First-principles data

Ti4BN3 (space group Pm-3m), in the Hf4BN3 lattice; LDA; density of states N(E) averaged over approximately E_F ± 0.2 eV: 0.454 states/eV per atom
SnPb3C2Ge2 (space group Pmm2), under biaxial strain of +1.6% in the (001) plane; HSE06; density of states N(E) averaged over approximately E_F ± 0.2 eV: 0.215 states/eV per atom; strain energy per atom: 4.051 meV per atom; half-trace of the in-plane stress tensor (compression negative): 1.652 GPa
HfSn2Te6 (space group P-3m1); vdW-DF3-opt2; density of states N(E) averaged over approximately E_F ± 0.2 eV: 0.465 states/eV per atom
vanadium metal (space group Im-3m), ε = +1.5% along [111], all other strain components zero; AM05; density of states N(E) averaged over approximately E_F ± 0.2 eV: 1.768 states/eV per atom; average Fermi velocity: 3.985 10⁵ m/s; Drude ħω_p (rms average over x, y and z): 8.291 eV; Drude ħω_p (ab-plane component): 8.273 eV; intraband plasma frequency ω_p (E ∥ c): 8.328 eV; product of resistivity and electron mean free path, averaged over directions: 3.402 10⁻¹⁶ Ω m² [experiment: unstrained V (Im-3m): plasma energy 5.16 eV (Drude fit by eye to infrared optical constants), plasma energy 5.29 eV (from infrared Drude fit, optical), plasma energy 4.92 eV (from infrared Drude fit, optical)]